rSCAN run on θ-tantalum nitride in P-6m2, no. 187 finished: volume = 10.8 A^3/atom; vs measured: volume = 10.78 Å³/atom (diffraction)
BLYP run on ZnO in F-43m, +3% biaxial strain in the (111) plane finished: conduction-band effective mass = 0.12 m_0; vs measured: unstrained ZnO (P63mc): electron mass = 0.24 m_e (298 K)
DFT (PBE) run on Li5Nb4O8 in F-43m finished: formation energy per atom = -2.07 eV atom⁻¹
MACE-MPA-0+D3(BJ) (machine-learned potential) run on Pb3Sn2TiO9 in Pm finished: formation energy per atom = -1.92 eV atom⁻¹
EAM (force field) run on Zr2NiCo3 in R-3m, no. 166 finished: C44 = 58.80 GPa, Hill-averaged Poisson ratio = 0.322, aggregate compressional wave velocity VP = 5.407 km/s, polycrystalline shear wave velocity = 2.768 km/s, Debye characteristic temperature from elastic data = 385.1 K
DFT (PBE) run on Sc2InN3 in I4/mmm, no. 139 (remark: without LO-TO splitting) finished: maximum zone-center phonon frequency (no LO-TO splitting) = 559 1/cm
PBE+D3(BJ) run on Ti2S3Se in Cm finished: formation energy per atom = -1.21 eV atom⁻¹
PBE+D3(BJ) run on PbHfN2 in P3m1, no. 156 finished: mass per unit volume = 8.856 g/cm^3, average nearest-neighbor distance ⟨dNN⟩ = 2.119 Å, unit-cell parameter a = 3.494 Å, lattice constant c = 7.336 Å, Hf-site bond length averaged over the 4 nearest neighbours = 2.064 Å
DFT (PBEsol) run on NaLiGe2 in Imm2 finished: density of states within about 0.2 eV of the Fermi energy = 0.145 states/eV per atom, average band velocity magnitude at EF = 4.334 10⁵ m/s
MACE-MPA-0+D3(BJ) (machine-learned potential) run on HgZnSe2 in P3m1 finished: bulk elastic modulus = 53 GPa
DFT-LDA run on ZrSSe in P-6m2, no. 187 (remark: doubtful) finished: density of states within about 0.2 eV of the Fermi energy = 0.275 states/eV per atom
SevenNet-0 (machine-learned potential) run on BaSrZr2O6 in Amm2, no. 38 finished: lowest zone-centre optic mode frequency (negative when imaginary) = -32.43 1/cm
DFT (PBE) run on Pb3SnF10 in Pmmm, no. 47 finished: conduction-band effective mass = 1.35 m_0
DFT (PBEsol) run on TiW in Cmmm, no. 65 finished: lowest zone-centre optic mode frequency (negative when imaginary) = 152.5 1/cm
DFT (PBEsol) run on ordered Mg0.5Zn0.5O in R3m, no. 160, -1.2% biaxial strain in the (0001) plane finished: lowest zone-centre optic mode frequency (negative when imaginary) = 110.9 1/cm, ε∞ (isotropic average) = 3.833
DFT-LDA run on ordered Mg0.5Hg0.5S in R3m, no. 160, -3.6% biaxial strain in the (0001) plane, other dimensions held finished: elastic strain energy = 30.73 meV per atom, average in-plane stress (tensile positive) = -6.137 GPa